First-principles data

According to r²SCAN, TaNbRu6 (space group P4/mmm) has an a-axis lattice constant of 3.883 Å, a lattice constant c of 7.723 Å, a crystallographic density D_x of 12.55 g/cm^3, a ⟨d_NN⟩ of 2.738 Å, a shortest bond length from Ru to its first coordination sphere of 2.737 Å and a longest center-to-vertex distance in the Ru coordination polyhedron of 2.746 Å.
According to r²SCAN+rVV10, PtPb2 (space group P-3m1) has a volume of 26.1 A^3/atom.
According to PET-OMat-S (machine-learned potential), In2GaAl3N6 (space group Cm) has a volume of 12.4 A^3/atom.
At the DFT-LDA level, In3P2As (space group I-4m2) shows a volume of 25.4 A^3/atom.
According to DFT-LDA, an ultrathin sheet of MnMgSSe (remark: not the ground state; doubtful) has an EA of 4.57 eV.
According to GGA-PBEsol, ZnCdSi2O6 (space group Cm) (remark: doubtful) has a hole effective mass (harmonic mean over directions) of 0.875 m0.
At the GGA-PBEsol level, Zn3S2Se (space group P3m1) (+1.2% equibiaxial strain in (0001)) (remark: without LO-TO splitting) shows a highest phonon wavenumber at q = 0 (without LO–TO splitting) of 330 cm-1.
According to GGA-PBEsol, Ti2NbVN4 (space group Pmmm) (-3% equibiaxial strain in (001)) has a volume of 9.1 A^3/atom.
In experiments on Mg0.5Zn0.5O (alloy), the band gap is 4.5 eV (film). At the PBE0 level, ordered Mg0.5Zn0.5O (space group C2/m) ([010] axis strained uniaxially by +3%) shows a calculated energy gap of 4.42 eV.
According to PBE+D3(BJ), γ-GaSe (space group R3m) (+1% biaxial strain in the (0001) plane) has a strain perpendicular to the (0001) plane of -0.671 %.
According to MACE-MPA-0 (machine-learned potential), HfN (space group P63/mmc) (+1.2% uniaxial strain along [0001]) has a lowest optical-branch frequency at the BZ center (negative for an imaginary mode) of 112.8 cm-1.
According to GGA-PBEsol, AuSbSSe (space group R3m) (at 2 GPa) has a volumetric strain of -5.217 %.
At the HSE level, alpha-CsPbBr3 (+2% equibiaxial strain in (111)) shows a calculated minimum direct band gap of 2.292 eV.
According to r²SCAN, W3Nb4 (space group R-3m) has a volume of 17.6 A^3/atom.
At the r²SCAN level, ordered NbAs0.5P0.5 (space group Cm) ([100] axis strained uniaxially by -3%) shows a volume of 16.5 A^3/atom.
At the r²SCAN level, Al2WHfN4 (space group P3m1) (using the Cr2WHfN4 cell parameters) shows a calculated energy gap of 0.00 eV.
When CoSi (FeSi type, P213) is measured, the formation enthalpy is -24 kcal/mol. According to SCAN, CoSi (space group P63/mmc) (remark: doubtful: it includes the strain energy of another functional's geometry) has a formation enthalpy of -0.25 eV/atom.
According to vdW-DF-cx, Sc2InAl2N5 (space group R3m) (ordered, space group R3m, 12% unlike pairs) has an electron effective mass m* of 0.58 m0.
According to GGA-PBEsol, TiTa (space group Cmmm) has a bulk modulus B_0 of 159 GPa.
At the GGA-PBEsol level, Na8IrPtO8 (space group P4/m) ([110] axis strained uniaxially by +2.4%) shows a ΔE vs. the undeformed cell of 1.594 meV/atom and a σ (uniaxial, tension positive) of 1.599 GPa.
According to GGA-PBEsol, Cu2CdSnO4 (space group P-3m1) ([1-100] axis strained uniaxially by -3%) has a mean strain normal to the load axis of 0.847 %.
At the MACE-MPA-0 (machine-learned potential) level, Sr2HgOsO6 (space group Fm-3m) shows a formation enthalpy of -1.68 eV/atom.
When Y2O3 (C-type cubic bixbyite, Ia-3) is measured, the bulk modulus is 147 GPa (powder, high-pressure XRD). According to GGA-PBE, A-type Y2O3 (space group P-3m1) has a bulk modulus B_0 of 139 GPa.
At the r²SCAN level, Pb3HfTi2O9 (space group Cmmm) shows a calculated energy gap of 2.46 eV.